First-principles data

Formula, Symmetry, Functional, Remark, Result, experiment
MgSe, No. 160, r2SCAN+rVV10, -, ∂E_g/∂p 91.9 meV/GPa; calculated bandgap volume deformation potential α_V -4.67 eV; calculated rate of change of the minimum vertical gap with the natural logarithm of volume -4.67 eV; K 50.9 GPa, "MgSe (Fm-3m): bulk modulus 62.8 GPa (powder, energy-dispersive X-ray diffraction under pressure)"
C₁₄H₉IN₂, No. 2, r2SCAN+rVV10, -, ∂E_g/∂p -87.4 meV/GPa; calculated bandgap volume deformation potential α_V 1.01 eV; calculated rate of change of the minimum vertical gap with the natural logarithm of volume 1.78 eV; K 11.5 GPa, -
IrSi3P3, P1, r²SCAN, -, ∂E_g/∂p -3.1 meV/GPa; calculated bandgap volume deformation potential α_V 0.46 eV; calculated rate of change of the minimum vertical gap with the natural logarithm of volume -1.08 eV; K 145 GPa, -
BaMnSe₂, No. 14, r2SCAN+rVV10, -, ∂E_g/∂p -83.8 meV/GPa; calculated bandgap volume deformation potential α_V 3.30 eV; calculated rate of change of the minimum vertical gap with the natural logarithm of volume 2.95 eV; logarithmic volume derivative of the magnetic moment 0.12; K 39.4 GPa, -
C₃H₁₄FGe₂InN₂O₇, No. 2, r2SCAN+rVV10, -, ∂E_g/∂p 80.5 meV/GPa; calculated bandgap volume deformation potential α_V -2.02 eV; calculated rate of change of the minimum vertical gap with the natural logarithm of volume -1.91 eV; K 25.1 GPa, -
RbEuO₂, No. 166, r²SCAN, -, ∂E_g/∂p 2.7 meV/GPa; calculated bandgap volume deformation potential α_V -0.21 eV; calculated rate of change of the minimum vertical gap with the natural logarithm of volume -1.06 eV; logarithmic volume derivative of the magnetic moment 0.09; K 77.1 GPa, -
CsSiB₃O₇, No. 33, r²SCAN, -, ∂E_g/∂p 227 meV/GPa; calculated bandgap volume deformation potential α_V -5.72 eV; calculated rate of change of the minimum vertical gap with the natural logarithm of volume -5.72 eV; K 25.2 GPa, -
Mn3Cr3Nb2O16, P1, r2SCAN+U, -, ∂E_g/∂p -17.2 meV/GPa; calculated bandgap volume deformation potential α_V 2.24 eV; calculated rate of change of the minimum vertical gap with the natural logarithm of volume 2.46 eV; logarithmic volume derivative of the magnetic moment 0.44; K 131 GPa, -
PbCu₂(TeO₃)₂Cl₂, No. 4, r²SCAN, -, ∂E_g/∂p -43.8 meV/GPa; calculated bandgap volume deformation potential α_V 2.04 eV; calculated rate of change of the minimum vertical gap with the natural logarithm of volume 1.61 eV; logarithmic volume derivative of the magnetic moment 0.11; K 46.5 GPa, -
Mg6NiCoO8, P4/mmm, r2SCAN+U, -, ∂E_g/∂p -6.3 meV/GPa; calculated bandgap volume deformation potential α_V 1.10 eV; logarithmic volume derivative of the magnetic moment 0.10; K 176 GPa, -
NiGa₂Se₄, No. 164, r2SCAN+rVV10, -, ∂E_g/∂p 54.1 meV/GPa; calculated bandgap volume deformation potential α_V -1.98 eV; calculated rate of change of the minimum vertical gap with the natural logarithm of volume -2.00 eV; logarithmic volume derivative of the magnetic moment 0.17; K 36.5 GPa, -
Ba₂HfTiO₆, No. 99, r²SCAN, -, ∂E_g/∂p 13.3 meV/GPa; calculated bandgap volume deformation potential α_V -2.03 eV; calculated rate of change of the minimum vertical gap with the natural logarithm of volume -2.12 eV; K 152 GPa, -
Nd₃NiGaS₇, No. 173, r²SCAN, 4f levels left out; 4f moments left out, ∂E_g/∂p -24.3 meV/GPa; calculated bandgap volume deformation potential α_V 1.53 eV; calculated rate of change of the minimum vertical gap with the natural logarithm of volume 0.94 eV; logarithmic volume derivative of the magnetic moment 0.10; K 63.0 GPa, -
SrC₄O₄·3H₂O, No. 2, r2SCAN+rVV10, -, ∂E_g/∂p -35.9 meV/GPa; calculated bandgap volume deformation potential α_V 1.45 eV; calculated rate of change of the minimum vertical gap with the natural logarithm of volume 0.55 eV; K 40.3 GPa, -
CrSn₃(PO₄)₆, No. 146, r²SCAN, -, ∂E_g/∂p 17.2 meV/GPa; calculated bandgap volume deformation potential α_V -1.05 eV; calculated rate of change of the minimum vertical gap with the natural logarithm of volume -0.92 eV; K 60.8 GPa, -
trigonal K₃NaCr₂O₈, -, r²SCAN, -, ∂E_g/∂p -7.0 meV/GPa; calculated bandgap volume deformation potential α_V 0.24 eV; calculated rate of change of the minimum vertical gap with the natural logarithm of volume -0.12 eV; K 34.6 GPa, -
CaAgRuF₆, No. 102, r²SCAN, -, ∂E_g/∂p -8.2 meV/GPa; calculated bandgap volume deformation potential α_V 0.60 eV; calculated rate of change of the minimum vertical gap with the natural logarithm of volume 0.53 eV; logarithmic volume derivative of the magnetic moment 0.17; K 73.7 GPa, -
Ga₂GeO₄, No. 40, r²SCAN, -, ∂E_g/∂p 25.7 meV/GPa; calculated bandgap volume deformation potential α_V -1.25 eV; K 48.4 GPa, -
Cs₂NaCrH₆, No. 164, r²SCAN, -, ∂E_g/∂p 96.6 meV/GPa; calculated bandgap volume deformation potential α_V -1.11 eV; calculated rate of change of the minimum vertical gap with the natural logarithm of volume -1.14 eV; logarithmic volume derivative of the magnetic moment 0.03; K 11.5 GPa, -
TlCd(NO₂)₃, No. 146, r²SCAN, -, ∂E_g/∂p -50.5 meV/GPa; calculated bandgap volume deformation potential α_V 1.86 eV; calculated rate of change of the minimum vertical gap with the natural logarithm of volume 1.92 eV; K 36.7 GPa, -
FeIn₂Te₄, No. 82, r2SCAN+rVV10, -, ∂E_g/∂p -25.6 meV/GPa; calculated bandgap volume deformation potential α_V 0.76 eV; calculated rate of change of the minimum vertical gap with the natural logarithm of volume 0.52 eV; logarithmic volume derivative of the magnetic moment 0.12; K 29.6 GPa, -
MgZnMo₂N₄, No. 164, r²SCAN, -, ∂E_g/∂p 10.1 meV/GPa; calculated bandgap volume deformation potential α_V -2.67 eV; calculated rate of change of the minimum vertical gap with the natural logarithm of volume -2.96 eV; K 264 GPa, -
C10H10BrO5P, P-1, r2SCAN+rVV10, -, ∂E_g/∂p -68.0 meV/GPa; calculated bandgap volume deformation potential α_V 0.92 eV; calculated rate of change of the minimum vertical gap with the natural logarithm of volume 0.75 eV; K 13.6 GPa, -
Ge5F12, P21/c, r2SCAN+rVV10, -, ∂E_g/∂p -18.3 meV/GPa; calculated bandgap volume deformation potential α_V 0.36 eV; calculated rate of change of the minimum vertical gap with the natural logarithm of volume 0.19 eV; K 19.9 GPa, -
Ba₂V₂O₇, No. 2, r²SCAN, -, ∂E_g/∂p 24.1 meV/GPa; calculated bandgap volume deformation potential α_V -1.48 eV; calculated rate of change of the minimum vertical gap with the natural logarithm of volume -1.66 eV; K 61.4 GPa, -
As₂Se₅, No. 43, r2SCAN+rVV10, -, ∂E_g/∂p -47.7 meV/GPa; calculated bandgap volume deformation potential α_V 0.44 eV; calculated rate of change of the minimum vertical gap with the natural logarithm of volume -0.21 eV; K 9.3 GPa, -
BaSiTeO₆, No. 163, r²SCAN, -, ∂E_g/∂p 48.1 meV/GPa; calculated bandgap volume deformation potential α_V -5.31 eV; calculated rate of change of the minimum vertical gap with the natural logarithm of volume -6.14 eV; K 110 GPa, -
LaTa₂O₅N, No. 4, r²SCAN, -, ∂E_g/∂p 12.9 meV/GPa; calculated bandgap volume deformation potential α_V -2.27 eV; calculated rate of change of the minimum vertical gap with the natural logarithm of volume -1.89 eV; K 176 GPa, -
La₄Ir₆O₁₉, No. 197, r²SCAN, -, ∂E_g/∂p -10.5 meV/GPa; calculated bandgap volume deformation potential α_V 1.44 eV; calculated rate of change of the minimum vertical gap with the natural logarithm of volume 2.23 eV; logarithmic volume derivative of the magnetic moment 0.34; K 137 GPa, -
Sr₂ScNbO₆, No. 12, r²SCAN, -, ∂E_g/∂p 16.1 meV/GPa; calculated bandgap volume deformation potential α_V -2.61 eV; calculated rate of change of the minimum vertical gap with the natural logarithm of volume -2.90 eV; K 162 GPa, -
C₅H₄CuO₄, No. 92, r2SCAN+rVV10, -, ∂E_g/∂p -7.8 meV/GPa; calculated bandgap volume deformation potential α_V 0.15 eV; calculated rate of change of the minimum vertical gap with the natural logarithm of volume 0.15 eV; logarithmic volume derivative of the magnetic moment 0.02; K 18.9 GPa, -
baryte (BaSO₄), -, r²SCAN, -, ∂E_g/∂p 103 meV/GPa; calculated bandgap volume deformation potential α_V -6.01 eV; calculated rate of change of the minimum vertical gap with the natural logarithm of volume -5.71 eV; K 58.4 GPa, bulk modulus 54.5 GPa (barite)